Calculated properties

Within MACE-MPA-0 (machine-learned potential), trigonal MnTaP2 (P-3m1, #164) is found to have a lowest optical phonon at the zone centre (negative if imaginary) of 145.5 cm⁻¹.
Within HSE06, zincblende gallium mononitride is found to have a computed smallest direct gap of 3.042 eV. Measurements on it find a band gap of 3.27 eV (sphalerite).
H-lanthanum orthoborate (P21/m, #11) was studied in PBE+D3, where its mean electron mass equals 2.72 electron masses.
Within PBE+D3, stannite Cu2HgSiTe4 is found to have a volume of 28.1 Å³ per atom.
Within WC, tetragonal ordered SnS0.5Se0.5 (P4/mmm, #123) (uniaxially strained by -1.6% along [100]) is found to have an energy relative to the unstrained cell of 1.243 meV/atom and a uniaxial stress, positive in tension of -0.803 GPa.
Within LDA, a 2D form of dibismuth tritelluride is found to have an electron affinity of 4.62 eV.
In2Sb2Se3Te3 (Cm) was studied in PBE+D3(BJ), where its energy of formation equals -0.26 eV per atom.
Within MACE-MPA-0 (machine-learned potential), monoclinic InGa5P3As3 (Pm, #6) (remark: without LO-TO splitting) is found to have a top optical phonon of 348 cm⁻¹.
Within PBEsol, monoclinic Cd2Hg2STe3 (Pm, #6) (under biaxial strain of +2.4% in the (100) plane, other dimensions fixed) is found to have a computed band gap of 0.00 eV.
Sr2Ga3Al5 (P2) was studied in LDA, where its density of states within about 0.2 eV of the Fermi level equals 0.237 states/eV per atom.
LiPdGa2 (Fm-3m) was studied in MACE-MPA-0 (machine-learned potential), where its volume equals 14.8 Å³ per atom. In experiments on LiPdGa2 (Fm-3m), the volume is 13.87 Å³/atom (diffraction).
cubic niobium(III) nitride (Fm-3m, #225) (using the HfN cell parameters) was studied in PW91, where its Poisson's ratio (Hill average) equals 0.307, its longitudinal speed of sound in a polycrystal equals 6.726 km/s, its transverse speed of sound in a polycrystal equals 3.551 km/s and its elastic Debye temperature equals 520.9 K. In the lab, unstrained NbN (Fm-3m) shows a Poisson's ratio of 0.26 (sound velocity) and a Debye temperature of 363 K (calorimetric, heat capacity). In the lab, unstrained NbN (hexagonal epsilon-NbN, P63/mmc) shows a longitudinal speed of sound of 8.77 km/s (ceramic, 300 K, ultrasonic interferometry) and a transverse speed of sound of 4.91 km/s (ceramic, 300 K, ultrasonic interferometry).
rhombohedral ordered Sn2.5Ge0.5C2 (R3m, #160) (pressurized to 10 GPa) was studied in PBEsol, where its lattice constant a equals 3.524 Å, its lattice constant c equals 46.08 Å, its density equals 7.179 g/cm³, its mean distance to the nearest neighbour equals 2.178 Å, its shortest distance from Sn to its first shell of neighbours equals 2.132 Å and its longest distance from Sn to its first shell of neighbours equals 2.150 Å.
Within LDA, hexagonal KFe2Hg9 (P6/mmm, #191) is found to have a density of states within about 0.4 eV of the Fermi level of 0.855 states/eV per atom, a spin polarisation near the Fermi level of -58.76 % and a largest spin moment on one atom of 2.749 μB.
trigonal niobium hemicarbide (P-3m1, #164) (biaxially strained by +0.5% in the (0001) plane) was studied in r2SCAN (remark: without LO-TO splitting), where its top optical phonon equals 607 cm⁻¹.
CrH2 (Fm-3m) was studied in PBEsol (remark: not the ground state; without LO-TO splitting), where its top optical phonon equals 1405 cm⁻¹.
Within PBEsol, orthorhombic NiFe (Pmmn, #59) (biaxially strained by +2% in the (001) plane) is found to have a lattice constant a of 2.554 Å, a lattice constant b of 3.470 Å, a lattice constant c of 4.995 Å, a density of 8.592 g/cm³, a mean distance to the nearest neighbour of 2.459 Å and a shortest distance from Fe to its first shell of neighbours of 2.459 Å. As measured, unstrained NiFe (tetrataenite, P4/mmm) has a density of 8.28 g/cm³.
Within r2SCAN, CsCl-type AuZn (biaxially strained by +2% in the (001) plane) is found to have a density of states within about 0.2 eV of the Fermi level of 0.227 states/eV per atom, a mean Fermi velocity of 15.32 10⁵ m/s and a mean in-plane stress, positive in tension of 0.405 GPa.
Within r2SCAN, Ta2VNb3C6 (C2/m) (+2.25% biaxial strain in the (100) plane) is found to have a density of states within about 0.4 eV of the Fermi level of 0.402 states/eV per atom, an energy relative to the unstrained cell of 24.43 meV/atom and a mean in-plane stress, positive in tension of 15.21 GPa.
Within MACE-MPA-0 (machine-learned potential), trigonal GaAl2B3Sb6 (P3m1, #156) is found to have a shear modulus (Hill average) of 26.96 GPa, a Young's modulus (Hill average) of 71.24 GPa, an elastic constant C11 of 90.80 GPa, an elastic constant C12 of 41.53 GPa, an elastic constant C13 of 52.07 GPa and an elastic constant C33 of 145.4 GPa.
Within PBEsol, a sheet of W3S4Se2 (+4.5% biaxial strain in its plane) is found to have a mean distance to the nearest neighbour of 2.455 Å, a height between the outermost atoms of 3.202 Å, a shortest distance from S to its first shell of neighbours of 2.417 Å and a longest distance from S to its first shell of neighbours of 2.440 Å.
hexagonal-diamond germanium (P63/mmc, #194) (biaxially strained by -3% in the (0001) plane) was studied in PBE, where its strain normal to the (0001) plane equals 0.952 %.
Na2SeO (P-6m2) (at 5 GPa) was studied in PBE, where its volume equals 17.2 Å³ per atom.
Within GW (G0W0 from PBE), gamma-gallium monoselenide (R3m, #160) (biaxially strained by +2.4% in the (0001) plane) is found to have a computed band gap of 1.28 eV. Experiment gives unstrained GaSe (R3m) a band gap of 2.1 eV (Photoluminescence).
tetragonal BST 50/50 (P4/mmm, #123) (ordered P4/mmm structure with 33% unlike-atom pairs) was studied in PBEsol, where its volume equals 12.2 Å³ per atom.
Cs2AuInCl6 (Pmn21) (at 8 GPa) was studied in PBE (remark: doubtful), where its shortest distance from Cl to its first shell of neighbours equals 2.355 Å.
MgMnS2 (Cm) was studied in PBE (remark: not the ground state), where its net moment equals 1.25 μB per atom.
Within LDA, monoclinic H2PbCo2As2O10 (C2/m, #12) is found to have a volume of 10.4 Å³ per atom.
tetragonal YPb2TaO6 (P4/mmm, #123) (using the ScPb2TaO6 cell parameters) was studied in PBE, where its computed band gap equals 1.34 eV.
Within r2SCAN, monoclinic caesium tetraiodomercurate (P21, #4) (remark: doubtful: it includes the strain energy of another functional's geometry) is found to have an energy of formation of -1.37 eV per atom.
CsCl-type caesium iodide (Pm-3m, #221) was studied in LAK, where its volume equals 49.4 Å³ per atom. As measured, CsI (Pm-3m) has a volume of 47.62 Å³/atom (diffraction).
Within PET-OMat-S+D3(BJ) (machine-learned potential), Sn5S3Se7 (Cm) (remark: without LO-TO splitting) is found to have a top optical phonon of 296 cm⁻¹.